{"compound": "Zn3CaO4", "space_group": "No. 38", "system": "under biaxial strain of -2% in the (010) plane", "method": "PBEsol", "electron effective mass m* [m₀]": 0.24}
{"compound": "Zr4C3N", "space_group": "R-3m", "method": "WC", "DOS within ~0.2 eV of EF [states/eV per atom]": 0.171}
{"compound": "WTaTiSi6", "space_group": "No. 3", "system": "under uniaxial strain of -3% in the [001] direction", "method": "PBEsol", "DOS within ~0.2 eV of EF [states/eV per atom]": 0.342, "strain energy [meV atom⁻¹]": 15.45, "uniaxial normal stress (compression negative) [GPa]": -12.07}
{"compound": "LiAsO3", "space_group": "No. 167", "method": "HSE06@PBE", "calculated bandgap energy [eV]": 4.25}
{"compound": "SnGeSi6O16", "space_group": "C2", "system": "-2% biaxial strain in the (010) plane", "method": "PBE+D3(BJ)", "orientationally averaged effective hole mass (harmonic average) [m₀]": 2.983}
{"compound": "Cd3Mg", "space_group": "R-3m", "method": "PBE", "crystal density [g cm⁻³]": 6.719, "average Mg-site bond length (12 nearest neighbors) [Å]": 3.154}
{"compound": "BaBiO2Cl", "space_group": "Cmcm", "system": "-2% biaxial strain in the (001) plane", "method": "LDA", "orientationally averaged effective hole mass (harmonic average) [m₀]": 2.269, "strain energy [meV atom⁻¹]": 5.313, "average in-plane stress (σxx + σyy)/2 (tensile > 0) [GPa]": -2.174}
{"compound": "ordered In0.25Ga0.25Sc0.5N", "space_group": "No. 156", "method": "PET-OMAD-S (machine-learned potential)", "enthalpy of formation [eV/atom]": -1.00}
{"compound": "Ag2SiF6", "space_group": "No. 225", "method": "PBEsol", "crystal density [g cm⁻³]": 5.348, "⟨dNN⟩ [Å]": 1.930, "unit-cell parameter a [Å]": 7.631, "average Ag-site bond length (12 nearest neighbors) [Å]": 2.705}
{"compound": "YAlO3", "space_group": "Imma", "system": "at 2 GPa", "method": "PBEsol", "enthalpy difference with respect to the R-3c structure [meV atom⁻¹]": -1.87}
{"compound": "Sb2OTe2", "system": "2D sheet, isotropic in-plane strain of -1.5%", "method": "HSE06@PBE", "calculated bandgap energy [eV]": 1.37}
{"compound": "Cr4FeMgO8", "space_group": "No. 44", "method": "PBE", "net magnetic moment μ [Bohr magnetons per atom]": 0.29}
{"compound": "beta-quartz SiO2", "method": "PET-OMat-S (machine-learned potential)", "V/N [Å³/atom]": 14.0, "experimental value": "volume = 13.23 Å³/atom (diffraction)"}
{"compound": "CaMg2AsBi", "space_group": "No. 156", "method": "r²SCAN", "enthalpy of formation [eV/atom]": -0.88}
{"compound": "La4Se3S2O2", "space_group": "No. 38", "method": "AM05", "electron effective mass m* [m₀]": 0.40}
{"compound": "In3Na5O4", "space_group": "Pmm2", "system": "+1% uniaxial strain along [010]", "method": "PBE", "calculated bandgap energy [eV]": 0.00}
{"compound": "Al2CS", "space_group": "No. 156", "system": "under biaxial strain of -2.4% in the (11-20) plane", "method": "PBE", "electron effective mass m* [m₀]": 0.37}
{"compound": "Al3GaIn2N6", "space_group": "No. 156", "method": "PBEsol", "orientationally averaged effective hole mass (harmonic average) [m₀]": 0.639}
{"compound": "Hg2SeTe", "space_group": "P3m1", "system": "+2% uniaxial strain along [11-20]", "method": "Stillinger-Weber (force field)", "V/N [Å³/atom]": 31.0}
{"compound": "M'-TaYO4", "space_group": "No. 13", "system": "P = 5 GPa", "method": "SevenNet-l3i5 (machine-learned potential)", "V/N [Å³/atom]": 12.2, "experimental value": "TaYO4 (P2/c) at ambient pressure: volume = 12.22 Å³/atom (diffraction)"}
{"compound": "WSeTe", "system": "2D sheet, uniaxial strain εxx = +0.5%, x ∥ shortest lattice vector", "method": "PBEsol", "unit-cell parameter a [Å]": 3.397, "b [Å]": 5.824, "⟨dNN⟩ [Å]": 2.583, "separation of the outermost nuclei along the surface normal [Å]": 3.764, "shortest center-to-vertex distance in the W coordination polyhedron [Å]": 2.521, "distance from tungsten to the furthest atom in its first coordination sphere [Å]": 2.714}
{"compound": "AgLaOSe", "space_group": "No. 156", "method": "PBEsol", "lowest ω_opt(Γ) (< 0 if imaginary) [cm^-1]": 45.44}
{"compound": "InB7P8", "space_group": "No. 25", "system": "P = 3 GPa", "method": "r2SCAN+D3(BJ)", "DOS within ~0.4 eV of EF [states/eV per atom]": 0.079}
{"compound": "AlScO3", "system": "2D sheet", "method": "LAK", "remark": "doubtful", "E_vac − E_CBM [eV]": 5.45}